DFT results

NbLu₂LiO₆ (space group P2₁/c), -0.8% biaxial strain in the (010) plane by SevenNet-l3i5 (machine-learned potential) -> E(ε) − E(0) 0.710 meV/atom, average in-plane normal stress (+ tensile, − compressive) -1.177 GPa
hcp Ta by WC (remark: doubtful: it includes the strain energy of another functional's geometry) -> total energy with respect to the Cccm structure 180.9 meV/atom
Al₅InN₆ (space group P3m1), -1% biaxial strain in the (0001) plane by DFT (PBEsol) -> electron effective mass 0.38 m₀
SrCF (space group C2/m), -1.5% biaxial strain in the (001) plane by evGW0@r2SCAN -> calculated E_g^dir 6.893 eV
ordered CoRuGe₀.₅Si₀.₅ (space group P4mm) by DFT (PBEsol) -> density 8.812 g/cm3, average nearest-neighbor distance ⟨d_NN⟩ 2.346 angstrom, length of lattice vector a 3.696 angstrom, c 5.802 angstrom, avg. NN distance at the Ru site (12 neighbors) 2.574 angstrom
GaAu₂Mg₂ (space group Immm) by DFT (LDA) -> E_form -0.45 eV per atom
NbHf₃CN₂ (space group Imm2) by DFT (r2SCAN) -> electronic density of states near the Fermi level (within about 0.2 eV) 0.407 states/eV per atom
cubic FeBaO₃, +1.2% uniaxial strain along [111] by DFT (PBEsol) -> total magnetic moment per atom 0.70 μB/atom [measured: unstrained FeBaO3 (cubic perovskite, Pm-3m): saturation moment per atom = 0.7 μB (powder, in a saturating field, magnetisation)]
Al₂AgLiSe₄ (space group I-42m) by BLYP -> B_0 41 GPa
MgCdTe2 (space group P-4m2) by AM05 -> single-crystal elastic constant C33 46.91 GPa, single-crystal elastic constant C44 18.06 GPa, Poisson's ratio ν_H in the Hill approximation 0.338, longitudinal wave speed c_L in a polycrystal 3.389 km/s, transverse sound velocity v_t of the polycrystalline aggregate 1.675 km/s, elastic Debye temperature θ_D 172.3 K
PdPt₇ (space group Fm-3m) by PET-MAD-S 1.6 (machine-learned potential) -> B_0 209 GPa
PdGaF6 (space group C2/m) by rev-vdW-DF2 -> average volume per atom 12.8 A^3/atom
Sc₄C₃ (space group I-43d), +0.5% biaxial strain in the (001) plane by DFT (r2SCAN) -> E(ε) − E(0) 0.453 meV/atom, average in-plane normal stress (+ tensile, − compressive) 1.199 GPa
AlZn₃La (space group I4mm) by DFT (r2SCAN) -> average volume per atom 19.7 A^3/atom
Al₃Pd₂Hf₃ (space group P-62m), on the lattice of Hf3Pd2In3 by TM -> electronic density of states near the Fermi level (within about 0.2 eV) 0.631 states/eV per atom
W₇Ta (space group Cmmm) by WC -> electronic density of states near the Fermi level (within about 0.2 eV) 0.404 states/eV per atom
Mg₂As₂O₇ (space group P-1), on the lattice of Mg2V2O7 by HSE06+BSE -> binding energy E_bind of the lowest momentum-direct exciton 1.200 eV, lowest optically allowed excitonic transition energy 3.819 eV, 589 nm refractive index with excitonic contributions included 1.819
ZnSe (space group R3m) by DFT (LDA) -> average volume per atom 21.7 A^3/atom [measured: ZnSe (F-43m): volume = 22.55 Å³/atom (diffraction)]
MoWY₂Si₂C (space group Cm), -2% uniaxial strain along [001] by hybrid DFT (HSE06) -> calculated energy gap 0.00 eV
CoSe₂ (space group C2/m), at 9 GPa by rev-vdW-DF2 -> electronic density of states near the Fermi level (within about 0.2 eV) 0.307 states/eV per atom
ordered Al₀.₂₅Ga₀.₇₅As₀.₂₅Sb₀.₇₅ (space group P3m1) by MS-PBEl (remark: doubtful: it includes the strain energy of another functional's geometry) -> E_form -0.16 eV per atom
ordered Ga₀.₆₂₅Al₀.₃₇₅P₀.₁₂₅Sb₀.₈₇₅ (space group Pmm2) by r2SCAN+rVV10 -> calculated energy gap 0.54 eV
In₂PtCo₂Pd (space group P3m1) by HLE17 (remark: doubtful: the cells may differ in a second way, such as a distortion that only some of them made, so their differences needn't come from the stated change) -> electronic density of states near the Fermi level (within about 0.2 eV) 0.554 states/eV per atom, near-E_F spin polarization -39.98 %, largest local spin magnetic moment μ_spin 1.789 μ_B
ordered MgHf₀.₅Ti₀.₅N₂ (space group P1) by PET-OMAD-S (machine-learned potential) (remark: doubtful: the cells may differ in a second way, such as a distortion that only some of them made, so their differences needn't come from the stated change) -> energy per atom referenced to the P2/m atomic arrangement -4.193 meV/atom
PdTiSi₂ (space group Pmmm) by DFT (r2SCAN) -> average volume per atom 14.1 A^3/atom
PtPdRh₆ (space group Cmmm) by DFT (PBEsol) -> lowest zone-center optical phonon frequency (negative if imaginary) 112.6 cm-1
HfBaSe₃ (space group Amm2) by DFT (r2SCAN) -> E_form -1.86 eV per atom
CuV₁₁ (space group Immm) by PET-OMat-S (machine-learned potential) -> average volume per atom 13.3 A^3/atom
WAs₂ (space group C2/m), +1.2% biaxial strain in the (100) plane by hybrid DFT (HSE06) -> electronic density of states near the Fermi level (within about 0.2 eV) 0.242 states/eV per atom
Pt₅Ir (space group C2/m), at 16 GPa by DFT (r2SCAN) -> electronic density of states near the Fermi level (within about 0.2 eV) 1.389 states/eV per atom, shear modulus (VRH average) 105.8 GPa, Young's modulus (Voigt–Reuss–Hill average) 289.8 GPa, Poisson's ratio ν_H in the Hill approximation 0.370, longitudinal wave speed c_L in a polycrystal 4.774 km/s, transverse sound velocity v_t of the polycrystalline aggregate 2.170 km/s
Co₂Nb₃TiSi₄ (space group C2) by hybrid DFT (HSE06) -> average volume per atom 13.8 A^3/atom
BaAu3Ga (space group I4mm) by WC -> electronic density of states near the Fermi level (within about 0.2 eV) 0.452 states/eV per atom